Calculated properties

HSE06@PBE gives AlInO3(10-10) surface in P63/mmc (11.3-Å-thick slab) a calculated Eg^dir of 3.027 eV.

PBEsol predicts that In2TeS(110) surface in Pmn21 (7.8-Å-thick slab) has an IP of 5.44 eV.

PBE+D3(BJ) predicts that a sheet of GaSe in P-6m2 (4 layers) has an IP of 5.17 eV. In the lab, GaSe (P-6m2) shows an ionisation energy of 5.4 eV (ultraviolet photoemission in ultrahigh vacuum).

PBE predicts that ScBSO2 in Cc has an E_form of -2.33 eV per atom.

PET-MAD-S 1.6 (machine-learned potential) gives SnPb2Se3(100) surface in Immm (8.5-Å-thick slab) a surface energy per unit area of 0.24 J m-2.

PBE gives Sn substituting for As in PdAs2 in Pa-3 (1 in 16) a DOS within ~0.4 eV of EF of 0.334 states/eV per atom.

optB86b-vdW predicts that a sheet of WMo2S6 in Cm (2 layers) (remark: doubtful) has an electron affinity χ of 4.37 eV.

LDA gives GaInAsBi(11-20) surface in P3m1 (8.7-Å-thick slab) a surface energy per unit area of 0.46 J m-2.

optB88-vdW predicts that a two-dimensional crystal of W3Se4S2 has an electron affinity χ of 3.71 eV.

PBE gives the (100) surface of HfTiSi2 in Pmn21 (3.7 Å film) (remark: doubtful: it includes the strain energy of another functional's geometry) a surface energy per unit area of 1.95 J m-2.

r2SCAN predicts that ZrHf3N4(010) surface in C2/m (6.4-Å-thick slab) has a mean nearest-neighbour distance of 2.163 Å, a distance between the top and bottom atomic planes of the slab of 4.762 Å and a shortest nearest-neighbor distance of 2.138 Å.

PBEsol gives the (110) surface of CaB6 in Pm-3m (5.8 Å film) a surface energy per unit area of 3.04 J m-2.

LDA predicts that Hg3Cd2ZnS3Te3 in Cm has a highest zone-center phonon frequency of the computed cell of 302.4 cm-1.

PBE predicts that a neutral Mo vacancy in ZrMoTe8 in P422 (40-atom cell) has a mean radial shift ⟨Δr⟩ of the defect's first neighbours (negative if inward) of -0.070 Å and a maximum displacement of a host atom from its unrelaxed position of 0.294 Å.

PBE+D3(BJ) gives a sheet of beta-GaS in P63/mmc (3 layers) an electron affinity χ of 3.91 eV.

optB88-vdW predicts that WNbGeSi3(010) surface in Amm2 (9.2-Å-thick slab) has a WF of 4.22 eV.